DFT results

tetragonal Hf3CN2 (I4/mmm) was studied in SevenNet-l3i5 (machine-learned potential) (remark: without LO-TO splitting), where its highest Γ-point phonon frequency equals 591 1/cm. tetragonal CaAuHg3 (I4mm) (in the unit cell of CaAuZn3) was studied in PET-OMat-S (machine-learned potential) (remark: without LO-TO splitting), where its highest Γ-point phonon frequency equals 254 1/cm. inverse Heusler Fe2CoGa was studied in HSE06 (remark: doubtful: the run may have ended in a false, metastable or unconverged electronic or spin state; without LO-TO splitting), where its highest Γ-point phonon frequency equals 444 1/cm. trigonal GaSiO3 (P-31m) (+2.25% [0001]/[11-20] shear strain) was studied in r2SCAN (remark: without LO-TO splitting), where its highest Γ-point phonon frequency equals 830 1/cm. rhombohedral C7Si (R3m) was studied in r2SCAN (remark: without LO-TO splitting), where its highest Γ-point phonon frequency equals 1286 1/cm. Within PBEsol, tetragonal Ag5Al3 (P4/mmm) (remark: without LO-TO splitting) is found to have a highest Γ-point phonon frequency of 274 1/cm. Within PET-OMAD-S (machine-learned potential), monoclinic In8P3As4Sb (Pm) (remark: without LO-TO splitting) is found to have a highest Γ-point phonon frequency of 314 1/cm. monoclinic Al2SSe2 (Cm) was studied in r2SCAN (remark: without LO-TO splitting), where its highest Γ-point phonon frequency equals 435 1/cm. tetragonal BaZrN2 (P4/nmm) was studied in PBEsol (remark: without LO-TO splitting), where its highest Γ-point phonon frequency equals 706 1/cm. Within r2SCAN, Zn3Mg3Se5Te (P3m1) (remark: without LO-TO splitting) is found to have a highest Γ-point phonon frequency of 343 1/cm. Within PBEsol, tetragonal Cd3Sn2SeTe4 (I4mm) (remark: without LO-TO splitting) is found to have a highest Γ-point phonon frequency of 151 1/cm. Within PBEsol, trigonal Al3NP2 (P3m1) (under biaxial strain of -1% in the (0001) plane) (remark: without LO-TO splitting) is found to have a highest Γ-point phonon frequency of 667 1/cm. cubic Ba2AuAs (Fm-3m) was studied in PET-OMat-S (machine-learned potential) (remark: without LO-TO splitting), where its highest Γ-point phonon frequency equals 93 1/cm. Within HISS, LaPd4Al3 (R-3m) (remark: without LO-TO splitting) is found to have a highest Γ-point phonon frequency of 335 1/cm. Tl2Te (P-3m1) was studied in HSE06 (remark: without LO-TO splitting), where its highest Γ-point phonon frequency equals 78 1/cm. Hf3CP2 (Immm) was studied in r2SCAN (remark: without LO-TO splitting), where its highest Γ-point phonon frequency equals 511 1/cm. CsRb2BiF6 (R3) was studied in PBEsol (remark: without LO-TO splitting), where its highest Γ-point phonon frequency equals 422 1/cm. tetragonal Ti4FeNi (P4/mmm) was studied in HSE06 (remark: without LO-TO splitting), where its highest Γ-point phonon frequency equals 355 1/cm. Within HSE06, tetragonal In3GaAs4 (P-4m2) (remark: without LO-TO splitting) is found to have a highest Γ-point phonon frequency of 250 1/cm. alpha-GeSe (-0.5% strain applied along the [010] axis) was studied in r²SCAN+rVV10 (remark: without LO-TO splitting), where its highest Γ-point phonon frequency equals 237 1/cm. Measurements on unstrained GeSe (gamma, hexagonal layered, P63mc) find a highest zone-centre phonon of 269 cm⁻¹ (Raman spectroscopy). Within HISS, monoclinic Al4N3P (Pm) (under biaxial strain of +3% in the (001) plane) (remark: without LO-TO splitting) is found to have a highest Γ-point phonon frequency of 725 1/cm. Within HSE06, orthorhombic MgTaCu2 (Pmmm) (remark: without LO-TO splitting) is found to have a highest Γ-point phonon frequency of 254 1/cm. rhombohedral Al4C3 (R-3m) was studied in PBEsol (remark: without LO-TO splitting), where its highest Γ-point phonon frequency equals 858 1/cm. When Al4C3 (R-3m) is measured, the highest zone-centre phonon is 864 cm⁻¹ (the highest of six Raman-active modes, at room temperature, by Raman spectroscopy, on a powder). Within WC, orthorhombic CsH2I (Pmmn) (remark: without LO-TO splitting) is found to have a highest Γ-point phonon frequency of 4150 1/cm.